Calculated properties

According to PBEsol, L21 Co2FeAl has a Fermi-surface average of v_F of 5.891 10⁵ m/s and a largest local spin magnetic moment μ_spin of 2.683 μ_B. When CoFe0.5Al0.5 (Pm-3m) is measured, the ordered moment is 2.68 μB (film, 10 nm, for Fe, 300 K, XMCD sum rules).
According to PET-OMat-S (machine-learned potential), base-centered orthorhombic (BCO) NiTi has an average volume per atom of 13.7 Å³/atom. As measured, NiTi (P21/m) has a volume of 13.70 Å³/atom (diffraction).
At the r2SCAN level, a (100)-oriented slab of TaWMo (thickness ≈ 8 Å, indices referred to the ordered cell) shows a mean density of states in a window of roughly ±0.2 eV centred on E_F of 0.911 states/eV per atom.
According to PBEsol, the (010) facet of monoclinic InGaSb2 in Cm, #8 (5.7 Å thick) (remark: doubtful) has a mean density of states in a window of roughly ±0.2 eV centred on E_F of 0.388 states/eV per atom.
According to revTPSS, the (010) facet of orthorhombic Pb5S4Se in Immm, #71 (8.9 Å thick) (remark: doubtful: it includes the strain energy of another functional's geometry) has a γ_surf of 0.25 J/m2.
At the LDA level, ScAlGa2S6 in R3 (remark: doubtful: it includes the strain energy of another functional's geometry) shows a mixing enthalpy with respect to R3c ScGaS3 and R3c AlGaS3 of 4.563 meV/atom.
According to MACE-MPA-0 (machine-learned potential), Ta2VC3 in P-3m1 has a formation energy of -0.55 eV per atom.
At the PBE level, the (010) facet of monoclinic cobalt monoaluminide in C2/m, #12 (5.8 Å thick) shows a work function of 4.64 eV.